Computed values

PET-OMAD-S (machine-learned potential) run on Ag3Li3Sn2 (space group Pmm2) finished: formation energy from the elements = -0.28 eV/atom
LDA run on dipotassium hexachlorotungstate (space group Fm-3m) finished: DOS near E_F (about ±0.2 eV) = 0.912 states/eV per atom
optB88-vdW run on RuSi2 (space group Fm-3m) (remark: without LO-TO splitting) finished: highest optical phonon frequency at Γ = 241 cm-1
PBE0@PBE run on InGaSSe, sheet, ε_biax = +1% in plane finished: calculated smallest valence-to-conduction band gap at the same k-point = 3.087 eV
PBE run on TiReB (space group Fmmm) finished: DOS near E_F (about ±0.2 eV) = 0.422 states/eV per atom
RPBE run on B1 lutetium monosulfide finished: formation energy from the elements = -1.74 eV/atom [expt.: formation enthalpy = -416.6 kJ/mol (powder, 298 K, Knudsen effusion mass spectrometry with Gibbs-Duhem integration)]
PBE0@PBE run on Ga3SbAs2 (space group Imm2) finished: calculated energy gap = 1.33 eV
MACE-MPA-0 (machine-learned potential) run on GeSi3O8 (space group P321), P321 ordering, 12% unlike pairs finished: ΔE vs. P3 order = -3.201 meV/atom
PBE+U run on MnZnCl4 (space group Cmmm) finished: highest spin moment of any atom = 4.532 μ_B
TPSS run on MgZnPI, sheet (remark: doubtful) finished: IP = 3.07 eV
r²SCAN run on CuMgSe2 (space group R3m), uniaxially strained by -2% along [0001] finished: DOS near E_F (about ±0.2 eV) = 0.601 states/eV per atom, Fermi-surface average of v_F = 3.545 10⁵ m/s
r²SCAN run on Au2CuSn3 (space group C2/m), under biaxial strain of -3.6% in the (100) plane, other dimensions fixed finished: DOS near E_F (about ±0.4 eV) = 0.326 states/eV per atom, energy relative to the unstrained structure = 40.15 meV/atom, mean biaxial stress (tension positive) = -9.012 GPa
PBE run on YMn2Ge2C (space group P4/mmm), ↑↓↑↓ spin stacking of (110) planes finished: DOS near E_F (about ±0.4 eV) = 0.667 states/eV per atom, highest spin moment of any atom = 1.082 μ_B, energy difference ΔE with respect to the ferromagnetically initialised state = -9.70 meV per Mn atom
PBE run on Ga3AlO6 (space group R-3) finished: ΔE vs. R3 order = 2.676 meV/atom
r²SCAN run on KYMo2O6 (space group P4/mmm) finished: DOS near E_F (about ±0.2 eV) = 0.353 states/eV per atom
PET-OMAD-S (machine-learned potential) run on Sn3GeSi2N8 (space group C2), +1.6% [010] uniaxial strain, lateral dimensions fixed finished: energy relative to the unstrained structure = 2.276 meV/atom, applied uniaxial stress (σ > 0 for tension) = 3.687 GPa